With r2SCAN+rVV10, we obtain for LiSiBO4 [R-3, #148] a formation enthalpy of -2.56 eV atom⁻¹.
Calculations on Mg3ZnO4 [Cmmm] with r²SCAN yield a formation enthalpy of -2.62 eV atom⁻¹.
With r2SCAN+rVV10, we obtain for bismuth selenide iodide [Pnma, #62] a formation enthalpy of -0.49 eV atom⁻¹. As measured, it has a formation enthalpy of -103 kJ/mol (at 298 K, by electromotive force measurements).
With r²SCAN, we obtain for ScZrZn [I4mm] a formation enthalpy of -0.22 eV atom⁻¹.
Calculations on ordered K0.5Na0.5TaS2 [P-3m1, #164] with r²SCAN yield a formation enthalpy of -1.35 eV atom⁻¹.
Calculations on Tl2LuSbS4 [R-3m] with r²SCAN yield a formation enthalpy of -1.02 eV atom⁻¹.
With r2SCAN+rVV10, we obtain for Ca2PtZnGe2 [P-6m2, #187] a formation enthalpy of -0.74 eV atom⁻¹.
Calculations on NaCl-type cadmium monosulfide with HSE06 yield a formation enthalpy of -0.64 eV atom⁻¹. Experiment gives CdS (greenockite, P63mc) a formation enthalpy of -161.9 kJ/mol (298.15 K).
With r²SCAN, we obtain for SrCd2Ga2 [I4/mmm, #139] a formation enthalpy of -0.41 eV atom⁻¹.
With r2SCAN+rVV10, we obtain for indium selenobromide [P2_1/m, #11] a formation enthalpy of -0.82 eV atom⁻¹.
Calculations on Lu7Ni2Te2 [Imm2, #44] with r2SCAN+rVV10 yield a formation enthalpy of -0.71 eV atom⁻¹.
Calculations on CaAgSb [P6_3mc, #186] with r²SCAN yield a formation enthalpy of -0.80 eV atom⁻¹.
Calculations on cadmium(II) iodate [P3, #143] with r²SCAN yield a formation enthalpy of -0.58 eV atom⁻¹.
With r²SCAN, we obtain for CaTi2N3 [P-3m1, #164] a formation enthalpy of -1.74 eV atom⁻¹.
With HSE06+D3, we obtain for SnBrF [P4/nmm, #129] a formation enthalpy of -1.54 eV atom⁻¹.
Calculations on InSnBr3 [R-3] with optB86b-vdW yield a formation enthalpy of -0.72 eV atom⁻¹.
Calculations on Pb2MgMoO6 [R3] with r²SCAN yield a formation enthalpy of -1.98 eV atom⁻¹.
Calculations on Zr2RuRh [Fm-3m, #225] with r²SCAN yield a formation enthalpy of -0.74 eV atom⁻¹.
With r²SCAN, we obtain for ordered KTa0.5Nb0.5O3 [Cm, #8] (nonmagnetic calculation) a formation enthalpy of -2.85 eV atom⁻¹.
Calculations on K2Sn2Si2O7 [P-3m1, #164] with r²SCAN yield a formation enthalpy of -2.40 eV atom⁻¹.
With r²SCAN, we obtain for Pt3InH [Pm-3m, #221] a formation enthalpy of -0.30 eV atom⁻¹.
Calculations on actinium phosphide [Fm-3m, #225] with r2SCAN+rVV10 yield a formation enthalpy of -1.75 eV atom⁻¹.
Calculations on arsenic trihydroxide [R3c, #161] with r2SCAN+rVV10 yield a formation enthalpy of -1.12 eV atom⁻¹.
With r2SCAN+rVV10, we obtain for KHfS2 [R-3m] a formation enthalpy of -1.72 eV atom⁻¹.
With r2SCAN+rVV10, we obtain for Li2PtN2 [P-3m1, #164] a formation enthalpy of -0.15 eV atom⁻¹.
Calculations on RbCuS [Cmcm] with HSE06 yield a formation enthalpy of -0.87 eV atom⁻¹.
With r²SCAN, we obtain for ordered Ba1.5Sr0.5Ir [P-3m1, #164] a formation enthalpy of -0.12 eV atom⁻¹.
Calculations on RhAl5 [I4/mcm] with r²SCAN yield a formation enthalpy of -0.46 eV atom⁻¹.
Calculations on CaTaN2 [P63/mmc] with PBEsol yield a formation enthalpy of -1.37 eV atom⁻¹. When CaTaN2 (R-3m) is measured, the formation enthalpy is -643.7 kJ/mol, or -1.668 eV/atom (powder, high-temperature oxide melt drop solution calorimetry).
With r²SCAN, we obtain for InTa3Se6 [P-62m, #189] a formation enthalpy of -0.87 eV atom⁻¹.
With r²SCAN, we obtain for Ag3PbSI3 [R3m, #160] a formation enthalpy of -0.36 eV atom⁻¹.
With r²SCAN, we obtain for ScRu2 [P63/mmc] a formation enthalpy of -0.40 eV atom⁻¹.